DFT results

CuAu-ordered InGaP2 (P-4m2), +3% biaxial strain in the (001) plane by LAK -> computed Eg^dir 1.365 eV; vs measured: unstrained Ga0.5In0.5P (alloy, F-43m): band gap = 1.92 eV (298 K, totally disordered alloy, near 1:1 Ga:In)
Nb2Mo (P-3m1) by DFT-PBEsol -> bulk modulus B 211 GPa
tetragonal BaCdF4 (P4/mmm) by PET-OMAD-S (machine-learned potential) -> volume per atom 16 Å^3/atom
tetragonal TaNbSi4 (P4/mmm) by rev-vdW-DF2 -> DOS near EF (about ±0.2 eV) 0.284 states/eV per atom
tetragonal W3Ta (P42/mmc) by DFT-PBE -> formation energy per atom 0.1 eV per atom
tetragonal HfZrC2 (P4/mmm) by DFT-r2SCAN -> DOS near EF (about ±0.4 eV) 0.126 states/eV per atom
trigonal GaSbBP3 (P3m1) by DFT-PBEsol -> lowest optical-branch frequency at the BZ center (negative for an imaginary mode) 40.75 1/cm
InGaO3 II, uniaxial strain ∥ [0001]: +1.6% by PBE+D3(BJ) -> lowest optical-branch frequency at the BZ center (negative for an imaginary mode) 79.35 1/cm
tetragonal TiNbTaAl5 (P4/mmm) by DFT-PBE (remark: doubtful: it includes the strain energy of another functional's geometry) -> formation energy per atom -0.3 eV per atom
fcc Ca (Fm-3m) by DFT-PBEsol -> volume per atom 41 Å^3/atom; vs measured: volume = 43.93 Å³/atom (298 K, diffraction)
W3Cu (Pm-3m) by DFT-r2SCAN -> volume per atom 15 Å^3/atom
trigonal ZnMg2N2 (P-3m1) by MS2 (remark: doubtful) -> reciprocal of the direction-averaged inverse hole effective mass 0.885 m₀
NiAs-type VP by DFT-r2SCAN -> volume per atom 13 Å^3/atom; vs measured: volume = 13.62 Å³/atom (diffraction)
orthorhombic NbWC (Pmn21) by revPBE (remark: doubtful: it includes the strain energy of another functional's geometry) -> formation energy per atom -0.3 eV per atom
GaBP2 (P-4m2), +3% biaxial strain in the (001) plane by SevenNet-l3i5 (machine-learned potential) -> ΔE vs. the undeformed cell 15.68 meV/atom, mean in-plane normal stress in the tension-positive convention 5.456 GPa
tetragonal TaNbC2 (P4/mmm) by DFT-r2SCAN (remark: without LO-TO splitting) -> highest-frequency Γ mode without LO–TO splitting 609 1/cm
rock-salt GeS (Fm-3m) by rev-vdW-DF2 -> formation energy per atom -0.4 eV per atom; vs measured: GeS (Pnma): formation enthalpy = -69 kJ/mol (298 K)
rhombohedral NaN3, +0.8% isotropic strain within the (0001) plane by DFT-r2SCAN -> a 3.616 Å, lattice parameter c 15.22 Å, density 1.879 g/cm³, average distance from each atom to its closest neighbor 1.507 Å, d_min(Na–first shell) 2.490 Å, longest Na–X distance (X = first-shell neighbor) 2.490 Å; vs measured: unstrained NaN3 (F5_1, trigonal, R-3m): a = 3.646, c = 15.214 Å, density = 1.846 g/cm³
B2 CoAl, -1% isotropic strain within the (001) plane by DFT-r2SCAN -> ab-plane ρ × λ 20.98 10⁻¹⁶ Ω m², ρλ along the c-axis 17.09 10⁻¹⁶ Ω m², ΔE vs. the undeformed cell 2.801 meV/atom, mean in-plane normal stress in the tension-positive convention -3.760 GPa
trigonal CdMg2N2 (P-3m1) by GW (G0W0 from PBE) -> computed E_gap 1.0 eV
cubic RuWMo2 (Fm-3m) by PET-OMAD-S (machine-learned potential) -> volume per atom 15 Å^3/atom
HfTiC (R3m) by DFT-PBEsol -> stiffness matrix element C13 72.73 GPa, stiffness matrix element C33 231.3 GPa, stiffness matrix element C44 58.52 GPa, direction-averaged ωp 3.724 eV, in-plane Drude plasma frequency 3.995 eV, unscreened plasma frequency along c 3.110 eV
rhombohedral AlBP2 (R3m), uniaxial strain ∥ [0001]: +1.6% by optB88-vdW -> lowest optical-branch frequency at the BZ center (negative for an imaginary mode) 141.8 1/cm
fcc Cu, -1.6% isotropic strain within the (001) plane by DFT-r2SCAN -> volume per atom 11 Å^3/atom; vs measured: unstrained Cu (Fm-3m): volume = 11.81 Å³/atom (diffraction)